HfVTe4 (P2/m, #10)
functional: r2SCAN+rVV10
states at Fermi level with spin-orbit coupling: 0.34 per eV per atom

Th2AlH4(1 1 0) slab (I4/mcm, #140), outermost layer a half-occupied layer of H, subsurface Th2H4
functional: r²SCAN
work function: 3.13 eV

SrV3O7 (Pnma, #62)
functional: r2SCAN+U
volume: 13.7 Å³ per atom
experiment: SrV3O7 (Pmmn): volume 13.41 Å³/atom (200 K, diffraction)

bixbyite Sc2O3, O vacancy hopping, q=+2
functional: HSE06
remark: not checked against measurements
migration barrier (one hop, over the shortest distance, 2.73 Å): 0.91 eV

SrZnNiF6(10-10) slab (P-31c, #163), outermost layer Zn (out of ZnNi), subsurface a half-occupied layer of F, a half-occupied layer of F, Ni (out of ZnNi) and Sr2F4, from the bulk band edges
functional: HSE06
electron affinity: 1.66 eV

CaMn2P2(10-10) slab (P-3m1, #164), outermost layer MnP, subsurface Ca
functional: r²SCAN
calculated gap at face: 0.61 eV

Mg3SeS2(1 0 3) slab (Immm, #71), outermost layer Mg3SeS2, subsurface Mg3SeS2
functional: r²SCAN
empty surface states below conduction bottom: 0.19 eV
tensile surface stress averaged over directions: 1.6 N/m

Ni0.75Sn0.25O (P1), random alloy
functional: HSE06
remark: The cell didn't keep the structure that is given, since its atoms moved up to 2.6 Å from their sites and it was strained by 18%, so its values are those of a distorted form
calculated band gap: 1.31 eV